CaMgPd2Ga2 in P-3m1 by r2SCAN → lattice constant a 4.376 Å, lattice constant c 6.882 Å, density 6.063 g/cm³, mean distance to the nearest neighbour 2.697 Å
V2Co3 in I4/mmm, 16 GPa by r2SCAN → lowest optical phonon at the zone centre (negative if imaginary) 117.8 cm⁻¹
TiO3 in P6322, with the lattice vectors of IrO3 by r2SCAN → density of states within about 0.2 eV of the Fermi level 0.183 states/eV per atom, spin polarisation near the Fermi level -100 %
MnCoZn4 in P4/mmm, -2% strain applied along the [100] axis by PBEsol → volume 13 Å³/atom
Rb2Pt3Se4 in Fmmm by vdW-DF-cx → theoretical smallest direct gap 0.992 eV
Pb3Sn2S4Se in R3m by optB88-vdW → volume 27 Å³/atom
GaAs in P42/mnm, under biaxial strain of +3.6% in the (001) plane by r2SCAN → theoretical smallest direct gap 0.466 eV; vs expt.: unstrained GaAs (F-43m): band gap = 1.43 eV (bulk)
K4PdPtH4 in Cmmm by LDA → theoretical band gap 0.9 eV
InAl5N6 in P3m1 by PET-OMat-S (machine-learned potential) → mean lattice thermal conductivity at 300 K 89.51 W/(m K), lattice thermal conductivity across the c axis at 300 K 117.0 W/(m K), lattice thermal conductivity along the c axis at 300 K 34.51 W/(m K), mean lattice thermal conductivity at 300 K with a single isotope of each element 89.86 W/(m K)
Mo2Cr3Fe in R-3m, +3% strain applied along the [11-20] axis by HSE06 → density of states within about 0.2 eV of the Fermi level 0.710 states/eV per atom, energy relative to the unstrained cell 6.941 meV/atom, uniaxial stress, positive in tension 6.076 GPa
AgCu5 in P4/mmm, +0.75% strain applied along the [110] axis by r2SCAN+SOC → density of states within about 0.2 eV of the Fermi level 0.289 states/eV per atom, energy relative to the unstrained cell 0.245 meV/atom, uniaxial stress, positive in tension 0.543 GPa
Cu3Au-type HfIr3 by PBEsol → bulk modulus 311 GPa; vs expt.: bulk modulus = 279 GPa (powder, high-pressure X-ray diffraction)
LiC2HO2 in P-1 by r2SCAN → volume 10 Å³/atom; vs expt.: volume = 9.79 Å³/atom (120 K, diffraction)
Sc3Al2N5 in Immm by PBEsol (remark: without LO-TO splitting) → highest zone-center phonon frequency 705 cm-1
RuCu3 in Cmmm by optB86b-vdW → density of states within about 0.2 eV of the Fermi level 0.382 states/eV per atom
Ba2MgF6 in P-3m1 by r2SCAN+D4 (remark: without LO-TO splitting) → highest zone-center phonon frequency 458 cm-1